Calculated properties

Within HSE06, the As3 Ba2 Ta1(100) surface in Cmcm (19.2 Å thick layer) is found to have a calculated bandgap of 0.0 eV.

the Ca1 P1 Rh1(110) surface in I4_1md (10.2 Å thick layer) was studied in LDA, where its calculated bandgap equals 0.0 eV.

the Ge1 Si5(001) surface in P2/c (4.1 Å thick hydrogen-passivated film) was studied in SG4, where its calculated bandgap equals 2.6 eV.

A (110)-oriented film of Ca1 O3 Sn1 (roughly 12 angstroms thick, using the ordered phase's crystallographic axes, outermost calcium atoms replaced by lead) was studied in HISS, where its calculated bandgap equals 4.0 eV.

ordered AlP0.5As0.5 in I-42d was studied in WC, where its calculated bandgap equals 1.4 eV.

Tl2HgSnS4 in C2 was studied in HSE06, where its calculated bandgap equals 2.3 eV.

The (10-10) surface of IrNi5 in P-62m (11.3 Å film) was studied in HSE06, where its calculated bandgap equals 0.0 eV.

Within HSE06, the Ag1 Au1 Ca1 Pd1(100) surface in I-4m2 (4.2 Å thick layer) is found to have a calculated bandgap of 0.0 eV.

Cd1 Ge1 O3 in R-3c was studied in SCAN, where its calculated bandgap equals 1.7 eV.

Within HSE06, a (110)-oriented film of Ga2 In3 Mg4 (≈8-Å-thick layer, indices in the ordered crystal's lattice basis) is found to have a calculated bandgap of 0.0 eV.

Within r2SCAN+SOC, the Pd1 Sc1 Si1(001) surface in Pnma (11.2 Å thick layer) is found to have a calculated bandgap of 0.0 eV. In the lab, bulk Pd1 Sc1 Si1 (Pnma) shows a band gap of 0 eV (a metal, no gap).

Within r2SCAN+SOC, Br2 Cl2 Cs2 I2 Ta1 in Fmmm (remark: doubtful: a missing or small moment may come from starting with too little spin, or none) is found to have a calculated bandgap of 0.0 eV.

Within SCAN, the Br3 K2 Tl1(010) surface in Immm (16.3 Å thick layer) is found to have a calculated bandgap of 4.1 eV.

Within LDA, the C1 Cu1 Nb2 S2(11-20) surface in P3m1 (6.6 Å thick layer) is found to have a calculated bandgap of 0.0 eV.

the ordered ZnSe0.4Te0.6(100) surface in Imm2 (6.3 Å thick layer) was studied in HSE12+SOC, where its calculated bandgap equals 2.8 eV.

Within LDA, the Cd1 Cl2 F2 Rb2(100) surface in I4/mmm (6.9 Å thick layer) is found to have a calculated bandgap of 3.3 eV.